Formula & Symmetry & System & measured & Theory & Remark & Result \\
\hline
BaSrFe2O6 & P4/mmm & spins up-up-down & - & DFT (r2SCAN) & doubtful & magnetization M 0.27 μB per atom \\
YbBiO4 & #141 & - & - & DFT-PBEsol & doubtful: the cell is unstable against strain in DFT & elastic constant C11 204.3 GPa; elastic constant C12 53.71 GPa; elastic constant C13 94.18 GPa; elastic constant C33 304.2 GPa; elastic constant C44 49.26 GPa \\
Y4ZnPdAu2Al8 & #8 & +3% uniaxial strain along [001], other dimensions held & - & DFT-PBEsol & - & DOS within ~0.4 eV of E_F 0.389 states/eV per atom; strain-induced change in total energy 8.916 meV atom⁻¹; uniaxial stress (tension positive) 4.886 GPa \\
H4MnO2Cl2 & #12 & +3% uniaxial strain along [001], other dimensions held & - & DFT (r2SCAN) & not the ground state; doubtful & conduction-band effective mass 2.17 m_e \\
C10H9BrClNO2 & #4 & at 2 GPa & - & r2SCANh & - & theoretical band gap 4.75 eV \\
cubic antiperovskite Ca3SnO & - & -0.75% uniaxial strain along [111] & unstrained Ca3SnO (Pm-3m): volume 22.59 Å³/atom (diffraction) & DFT (r2SCAN) & - & average volume per atom 22.4 Å^3/atom \\
cubic FeZrF6 & - & - & - & DFT (r2SCAN) & - & magnetization M 0.50 μB per atom \\
In3AlP3As & #156 & -0.75% biaxial strain in the (0001) plane & - & TASK & - & hole effective mass (harmonic mean over directions) 0.276 m_e \\
AgZn2GaSe4 & Pm & - & - & DFT-PBEsol & - & bulk modulus B 60 GPa \\
2H-SnS2 & P-3m1 & +2.4% shear strain between [1-100] and [11-20] & SnS2 (P-3m1): band gap 2.1 eV (n-type) & rev-vdW-DF2 & - & theoretical band gap 1.05 eV \\
MnCo3Pd & #44 & - & - & DFT-PBEsol & doubtful & average volume per atom 11.2 Å^3/atom \\
LiAlSiGeO6 & P2 & +0.5% biaxial strain in the (010) plane & - & DFT-PBEsol & - & conduction-band effective mass 0.52 m_e \\
BaMnOsO6 & #149 & -4.5% biaxial strain in the (0001) plane & - & r2SCAN-L & - & magnetization M 0.56 μB per atom \\
AgInSn5 & #123 & - & - & hybrid DFT (HSE06) & - & theoretical band gap 0.00 eV \\
GdCuIn & P-62m & - & - & rMS-RPBEl & - & magnetization M 2.44 μB per atom \\
rhombohedral BiFeO3 & #161 & -1% biaxial strain in the (11-20) plane & BiFeO3 (perovskite): saturation moment per atom 0.01 μB (in a saturating field, 5 K, weak ferromagnetism of canted antiferromagnet, epitaxial film, SQUID magnetometry) & DFT-PBEsol & - & magnetization M 0.00 μB per atom \\